First-principles data

## CdZnSnGeO6 (space group R3)
DFT-PBE results
density: 6.088 g/cm³
mean distance to the nearest neighbour: 1.953 Å
lattice constant a: 5.317 Å
lattice constant c: 15.54 Å
mean distance from Sn to its 6 nearest neighbours: 2.097 Å
mean distance from Ge to its 6 nearest neighbours: 1.953 Å

## Cs₂SiAs₂ (space group No. 72)
DFT-PBEsol results
density: 4.226 g/cm³
mean distance to the nearest neighbour: 2.858 Å
lattice constant a: 7.541 Å
lattice constant b: 14.42 Å
lattice constant c: 6.415 Å
mean distance from As to its 2 nearest neighbours: 2.397 Å
expt.: a = 7.571, b = 14.425, c = 6.42 Å (diffraction, on the paper's own axes)

## ordered In₀.₅Ga₃Al₁.₅SbP₆ (space group No. 5)
DFT (r2SCAN) results
density: 3.899 g/cm³
mean distance to the nearest neighbour: 2.381 Å
lattice constant a: 10.87 Å
lattice constant b: 11.36 Å
lattice constant c: 8.953 Å
β of the conventional cell: 108.7 °

## ordered In₀.₆₂₅Ga₀.₃₇₅Te₀.₂₅Se₀.₂₅S₀.₅ (space group No. 156)
PBE+D3(BJ) results
density: 5.061 g/cm³
mean distance to the nearest neighbour: 2.584 Å
lattice constant a: 3.932 Å
lattice constant c: 32.45 Å
mean distance from In to its 4 nearest neighbours: 2.631 Å
mean distance from Ga to its 4 nearest neighbours: 2.562 Å

## KAgGeO3 (space group C2/c)
DFT-PBEsol results
density: 4.857 g/cm³
mean distance to the nearest neighbour: 1.979 Å
lattice constant a: 6.174 Å
lattice constant b: 11.25 Å
lattice constant c: 5.296 Å
β of the conventional cell: 95.75 °

## ordered Sn₀.₅Ge₀.₅Sb₂Se₂Te₂ (space group No. 8)
rVV10 results
density: 5.820 g/cm³
mean distance to the nearest neighbour: 2.907 Å
lattice constant a: 27.31 Å
lattice constant b: 4.267 Å
lattice constant c: 7.397 Å
β of the conventional cell: 95.11 °

## ordered Si₂Ge₀.₅Sn₀.₅C (space group No. 156)
DFT-PBEsol results
density: 4.113 g/cm³
mean distance to the nearest neighbour: 2.060 Å
lattice constant a: 3.565 Å
lattice constant c: 12.02 Å
mean distance from Ge to its 4 nearest neighbours: 2.371 Å
mean distance from C to its 4 nearest neighbours: 2.092 Å

## ordered Si₀.₂₅Ge₀.₇₅ (space group No. 115)
DFT (r2SCAN) results
density: 4.607 g/cm³
mean distance to the nearest neighbour: 2.424 Å
mean distance from Si to its 4 nearest neighbours: 2.415 Å
mean distance from Ge to its 4 nearest neighbours: 2.439 Å

## gallium scandium oxide GaScO₃ (space group No. 155)
DFT-PBEsol results
density: 5.058 g/cm³
mean distance to the nearest neighbour: 1.994 Å
lattice constant a: 5.154 Å
lattice constant c: 13.93 Å
mean distance from Sc to its 6 nearest neighbours: 2.111 Å

## titanium cobalt palladium germanide Ti₃CoPd₂Ge₃ (space group No. 38)
DFT-PBEsol results
density: 8.007 g/cm³
mean distance to the nearest neighbour: 2.465 Å
lattice constant a: 3.696 Å
lattice constant b: 11.30 Å
lattice constant c: 6.292 Å
mean distance from Pd to its 4 nearest neighbours: 2.500 Å

## Sc2InAlN4 (space group Pmmm)
DFT-PBE results
density: 5.324 g/cm³
mean distance to the nearest neighbour: 2.172 Å
lattice constant a: 3.132 Å
lattice constant b: 4.519 Å
lattice constant c: 6.342 Å
mean distance from Sc to its 6 nearest neighbours: 2.240 Å

## barium zirconium aluminum silicide BaZrAl₄Si₄ (space group No. 10)
DFT-PBE results
density: 3.547 g/cm³
mean distance to the nearest neighbour: 2.587 Å
lattice constant a: 6.923 Å
lattice constant b: 4.181 Å
lattice constant c: 7.261 Å
β of the conventional cell: 90.44 °

## ordered Zr₀.₅Ti₀.₅Se₀.₅S₁.₅ (space group No. 38)
DFT-PBEsol results
density: 4.035 g/cm³
mean distance to the nearest neighbour: 2.447 Å
lattice constant a: 3.542 Å
lattice constant b: 8.442 Å
lattice constant c: 8.650 Å
mean distance from S to its 3 nearest neighbours: 2.471 Å

## Li4H4SeSO10 (space group P1)
DFT-PBEsol results
density: 2.338 g/cm³
mean distance to the nearest neighbour: 1.472 Å
lattice constant a: 4.862 Å
lattice constant b: 5.554 Å
lattice constant c: 8.322 Å
mean distance from Se to its 4 nearest neighbours: 1.656 Å

## yttrium aluminum nitride YAl₅N₆ (space group No. 12)
DFT (r2SCAN) results
density: 4.552 g/cm³
mean distance to the nearest neighbour: 2.033 Å
lattice constant a: 15.48 Å
lattice constant b: 2.973 Å
lattice constant c: 5.177 Å
β of the conventional cell: 109.5 °

## Y3Ni2PdAl3 (space group P-6)
DFT (r2SCAN) results
density: 5.658 g/cm³
mean distance to the nearest neighbour: 2.696 Å
lattice constant a: 7.032 Å
lattice constant c: 3.917 Å
mean distance from Ni to its 6 nearest neighbours: 2.672 Å
mean distance from Pd to its 6 nearest neighbours: 2.862 Å

## cadmium scandium indium selenide CdScInSe₄ (space group No. 16)
DFT-PBE results
density: 4.579 g/cm³
mean distance to the nearest neighbour: 2.618 Å
lattice constant a: 5.895 Å
lattice constant b: 5.967 Å
lattice constant c: 6.063 Å
mean distance from In to its 4 nearest neighbours: 2.636 Å

## copper nickel oxide CuNi₅O₈ (space group No. 216)
DFT-PBEsol results
density: 6.184 g/cm³
mean distance to the nearest neighbour: 1.907 Å
lattice constant a: 8.046 Å
mean distance from Ni to its 4 nearest neighbours: 1.912 Å
mean distance from Cu to its 4 nearest neighbours: 1.925 Å

## In (space group I4/mmm)
DFT-PBE results
density: 6.938 g/cm³
mean distance to the nearest neighbour: 3.350 Å
mean distance from In to its 12 nearest neighbours: 3.391 Å
expt.: density = 7.31 g/cm³ (A6, 298 K)

## ordered Sn₀.₂₅Ge₀.₂₅Si₀.₅O₂ (space group No. 44)
DFT (r2SCAN) results
density: 5.604 g/cm³
mean distance to the nearest neighbour: 1.802 Å
lattice constant a: 6.147 Å
lattice constant b: 6.307 Å
lattice constant c: 5.740 Å
mean distance from Sn to its 6 nearest neighbours: 2.005 Å

## cobalt nickel germanide CoNi₂Ge₆ (space group No. 71)
DFT-PBE results
density: 7.232 g/cm³
mean distance to the nearest neighbour: 2.467 Å
lattice constant a: 4.050 Å
lattice constant b: 5.721 Å
lattice constant c: 12.13 Å
mean distance from Ge to its 4 nearest neighbours: 2.478 Å

## gallium indium oxide GaInO₃ (space group No. 148)
DFT-PBEsol results
density: 6.896 g/cm³
mean distance to the nearest neighbour: 1.988 Å
lattice constant a: 5.242 Å
lattice constant c: 14.12 Å
mean distance from In to its 6 nearest neighbours: 2.194 Å

## cesium strontium lead chloride Cs₃Sr₂PbCl₉ (space group No. 164)
DFT (r2SCAN) results
density: 3.330 g/cm³
mean distance to the nearest neighbour: 3.064 Å
lattice constant a: 8.026 Å
lattice constant c: 9.833 Å
mean distance from Pb to its 6 nearest neighbours: 2.847 Å
mean distance from Sr to its 6 nearest neighbours: 2.834 Å

## PbAs₂O₆ (space group No. 162)
DFT-PBEsol results
density: 6.538 g/cm³
mean distance to the nearest neighbour: 1.932 Å
lattice constant a: 4.925 Å
lattice constant c: 5.478 Å
mean distance from As to its 6 nearest neighbours: 1.857 Å
expt.: density = 6.42 g/cm³ (288 K), a = 4.87, c = 5.49 Å (PbSb2O6 type)

## Ge₂Bi₂Te₅ (space group No. 8)
DFT-PBEsol results
density: 7.079 g/cm³
mean distance to the nearest neighbour: 2.873 Å
lattice constant a: 13.55 Å
lattice constant b: 6.098 Å
lattice constant c: 9.559 Å
β of the conventional cell: 134.5 °
expt.: Ge2Bi2Te5 (trigonal, P-3m1): density = 7.28 g/cm³ (87 K, from X-ray cell)

## Ir-Pt compound Ir₃Pt (space group No. 221)
DFT-PBE results
density: 21.68 g/cm³
mean distance to the nearest neighbour: 2.754 Å
lattice constant a: 3.895 Å
mean distance from Pt to its 12 nearest neighbours: 2.754 Å
mean distance from Ir to its 12 nearest neighbours: 2.754 Å

## GeO2 (space group P6322)
DFT-PBE results
density: 3.163 g/cm³
lattice constant a: 5.210 Å
expt.: GeO2 (tetragonal, P42/mnm): density = 6.239 g/cm³ (298 K)

## InMgBa₂SiGe (space group No. 8)
DFT-PBEsol results
density: 4.758 g/cm³
mean distance to the nearest neighbour: 2.944 Å
lattice constant a: 9.160 Å
lattice constant b: 9.885 Å
lattice constant c: 9.159 Å
β of the conventional cell: 120.0 °

## NbTaZr₄HfN₇ (space group No. 8)
DFT-PBE results
density: 9.312 g/cm³
mean distance to the nearest neighbour: 2.237 Å
lattice constant a: 10.61 Å
lattice constant b: 3.204 Å
lattice constant c: 9.644 Å
β of the conventional cell: 95.55 °

## ordered Sc₀.₅Ga₀.₅N (space group No. 12)
DFT-PBE results
density: 5.511 g/cm³
mean distance to the nearest neighbour: 2.155 Å
lattice constant a: 10.33 Å
lattice constant b: 3.120 Å
lattice constant c: 5.401 Å
β of the conventional cell: 98.89 °

## ordered In₀.₂₅Ga₀.₇₅As₀.₅Sb₀.₅ (space group No. 42)
DFT-PBE results
density: 5.270 g/cm³
mean distance to the nearest neighbour: 2.586 Å
lattice constant a: 8.598 Å
lattice constant b: 8.631 Å
lattice constant c: 12.18 Å
mean distance from In to its 4 nearest neighbours: 2.752 Å

## In2GaAlSb4 (space group Cm)
DFT-PBE results
density: 5.094 g/cm³
mean distance to the nearest neighbour: 2.737 Å
lattice constant a: 15.05 Å
lattice constant b: 4.541 Å
lattice constant c: 7.880 Å
β of the conventional cell: 99.94 °